[r2SCAN+D3(BJ)] orthorhombic AlInS2Se (Cmc21, orthorhombic), +1.5% biaxial strain in the (010) plane: volume = 23.7 Å³/atom
[PET-OMAD-S (machine-learned potential)] monoclinic CaC2N2S2 (C2/c, monoclinic): volume = 16.7 Å³/atom; vs lab value: volume = 17.37 Å³/atom (diffraction)
[DFT (PBEsol)] cristobalite-type GeO2 (P41212, tetragonal), -1.6% uniaxial strain along [110]: volume = 14.7 Å³/atom; vs lab value: unstrained GeO2 (P42/mnm): volume = 9.22 Å³/atom (diffraction)
[N12] hexagonal Zr4C2TeSe (P-6m2, hexagonal): volume = 16.5 Å³/atom
[HSE06 hybrid DFT] CaCo3SiGe3O12 (R-3): volume = 9.3 Å³/atom
[SevenNet-0 (machine-learned potential)] monoclinic Hg4Zn2La3 (C2/m, monoclinic): volume = 26.0 Å³/atom
[HSE06 hybrid DFT] orthorhombic Au3AgNb6 (Amm2, orthorhombic): volume = 17.5 Å³/atom
[PET-MAD-S 1.6 (machine-learned potential)] orthorhombic AlGaPAs (Pmm2, orthorhombic): volume = 21.6 Å³/atom
[r2SCAN meta-GGA] rhombohedral Al8PtCoMo2 (R3, rhombohedral): volume = 14.6 Å³/atom
[SevenNet-0+D3(BJ) (machine-learned potential)] C4H11NO2S (Pmn21): volume = 8.3 Å³/atom; vs lab value: volume = 8.89 Å³/atom (100 K, diffraction)
[r2SCAN meta-GGA] tetragonal Rh2NiTi3 (P4/mmm, tetragonal): volume = 14.3 Å³/atom
[HSE06+D3] C5H4F2OS2 (C2/c), +0.5% biaxial strain in the (100) plane: volume = 13.3 Å³/atom
[PET-MAD-S 1.6 (machine-learned potential)] Pd (Fm-3m), +1.5% biaxial strain in the (111) plane: volume = 15.1 Å³/atom; vs lab value: unstrained Pd (Fm-3m): volume = 14.75 Å³/atom (diffraction)
[DFT (PBEsol)] triclinic Ca2Se3 (P-1, triclinic): volume = 25.6 Å³/atom
[SevenNet-0 (machine-learned potential)] BaBi2Al2O7 (R32): volume = 18.4 Å³/atom
[MACE-MPA-0 (machine-learned potential)] triclinic CuPd2CaSrGe3 (P1, triclinic), -1% uniaxial strain along [001]: volume = 20.7 Å³/atom
[PET-OMat-S (machine-learned potential)] CsCl-type RuV, at 4 GPa: volume = 13.3 Å³/atom; vs lab value: RuV (Pm-3m) at ambient pressure: volume = 13.50 Å³/atom (diffraction)
[r2SCAN meta-GGA] Mg2CdSnSe4 (Pmmm): volume = 23.1 Å³/atom
[DFT (PBEsol)] Cu2HgZrS2Te2 (C2), -0.75% uniaxial strain along [001]: volume = 24.6 Å³/atom
[HSE06 hybrid DFT] NbPd (P4/nmm): volume = 16.4 Å³/atom
[DFT (PBEsol)] monoclinic WCaBa2O6 (C2/m, monoclinic): volume = 14.6 Å³/atom; vs lab value: WCaBa2O6 (I4/m): volume = 14.76 Å³/atom (diffraction)
[SevenNet-l3i5+D3(BJ) (machine-learned potential)] tetragonal InLuCs2I6 (I4/mmm, tetragonal): volume = 48.6 Å³/atom
[PET-OMat-S (machine-learned potential)] cubic AgCo2Nb (Pm-3m, cubic): volume = 14.2 Å³/atom
[r2SCAN meta-GGA] alpha-UH2O4, +1% biaxial strain in the (100) plane: volume = 10.9 Å³/atom; vs lab value: unstrained UH2O4 (Pbca): volume = 12.59 Å³/atom (diffraction)
[DFT-LDA] L12 Fe3Al (Pm-3m): volume = 11.2 Å³/atom
[DFT (PBEsol)] tetragonal BiPO4 (I41/amd, tetragonal): volume = 13.0 Å³/atom; vs lab value: BiPO4 (P21/m): volume = 13.44 Å³/atom (diffraction)
[HSE06 hybrid DFT] hexagonal YOF (P63/mmc, hexagonal): volume = 13.7 Å³/atom; vs lab value: YOF (R-3m): volume = 13.10 Å³/atom (diffraction)
[r2SCAN meta-GGA] orthorhombic Ag2Ce2O2TeS (Imma, orthorhombic): volume = 20.1 Å³/atom
[r2SCAN+rVV10] tetragonal Al5Ir2Ti (I4/mmm, tetragonal): volume = 14.8 Å³/atom
[r2SCAN meta-GGA] antiperovskite Li3SeH: volume = 12.0 Å³/atom
[PET-OMat-S (machine-learned potential)] cubic Laves phase Co2Nb: volume = 12.6 Å³/atom; vs lab value: volume = 12.95 Å³/atom (diffraction)
[DFT (PBEsol)] tetragonal LaSrF5 (P4/mmm, tetragonal): volume = 14.1 Å³/atom